Computed values

DFT-LDA run on Ge1 O8 Si1 Ti2 in Imm2, no. 44 finished: average electron effective mass = 1.20 m_0
PBE+U run on B2 Ba3 Mn3 O12 in P-62m, no. 189 finished: volume per atom = 12.6 A^3/atom
GGA-PBEsol run on Fe1 Mn1 Pt6 in Fm-3m, no. 225 finished: E_f = -0.24 eV atom⁻¹
PBE+rVV10L run on Se4 Ti1 Zr1 in Imma, no. 74 finished: volume per atom = 23.9 A^3/atom [measured: Se4 Ti1 Zr1 (P2/m): volume = 23.13 Å³/atom (diffraction)]
WC run on O2 Sn1 in P42/nmc, no. 137 finished: computed bandgap energy = 0.53 eV [measured: O2 Sn1 (P42/mnm): band gap = 3.6 eV (n-type)]
RPBE run on O2 Pb1 S1 Ti1 in P4/mmm, no. 123, keeping the PbHfO2S lattice finished: computed smallest direct gap = 0.808 eV
GGA-PBE run on C2 Ge1 Si3 in P3m1, no. 156 finished: volume per atom = 13.1 A^3/atom
PET-MAD-S 1.6 (machine-learned potential) run on Al3P2Sb in P3m1 finished: E_f = -0.50 eV atom⁻¹
SevenNet-l3i5 (machine-learned potential) run on Ag1 Ti1 in Pm-3m, no. 221 finished: volume per atom = 17.5 A^3/atom [measured: Ag1 Ti1 (P4/mmm): volume = 17.17 Å³/atom (diffraction)]
SevenNet-l3i5 (machine-learned potential) run on YSc2N3 in P-3m1 finished: volume per atom = 12.6 A^3/atom
GGA-PBEsol run on O2 Sb1 in Fm-3m, no. 225 finished: elastic modulus C44 = 36.72 GPa, Voigt-Reuss-Hill Poisson ratio ν_VRH = 0.349, longitudinal wave speed c_L in a polycrystal = 5.990 km/s, transverse acoustic velocity v_T in polycrystalline form = 2.887 km/s, Debye temperature derived from elastic moduli = 422.4 K
PBE+D3(BJ) run on As2 I2 Nb1 Sb1 in P-6m2, no. 187 finished: density of states N(E) averaged over approximately E_F ± 0.2 eV = 0.644 states/eV per atom
r2SCAN+rVV10 run on Mo1 Te4 W1 in P-6m2, no. 187 finished: Voigt–Reuss–Hill shear modulus = 31.05 GPa, isotropic Young's modulus in the Voigt–Reuss–Hill (VRH) scheme = 73.99 GPa, elastic modulus C11 = 134.0 GPa, elastic modulus C12 = 29.95 GPa, elastic modulus C13 = 11.28 GPa
r²SCAN run on As1 Ba1 Fe2 P1 in I4mm, no. 107, [110] axis strained uniaxially by +3.6% finished: a-axis length = 3.917 angstrom, length of lattice vector c = 12.32 angstrom, mass per unit volume = 6.242 g/cm3, average nearest-neighbour interatomic distance = 2.447 angstrom, shortest Ba nearest-neighbour distance = 3.348 angstrom, distance from barium to the furthest atom in its first coordination sphere = 4.205 angstrom
GGA-PBEsol run on Cd1 Hg1 I6 K2 in P4/mmm, no. 123, under 4.5 GPa finished: density of states N(E) averaged over approximately E_F ± 0.2 eV = 0.141 states/eV per atom
r²SCAN run on Mn1 Si1 Sr1 in P4/nmm, no. 129, keeping the CaMnSi lattice finished: net spin moment = 0.82 μB/atom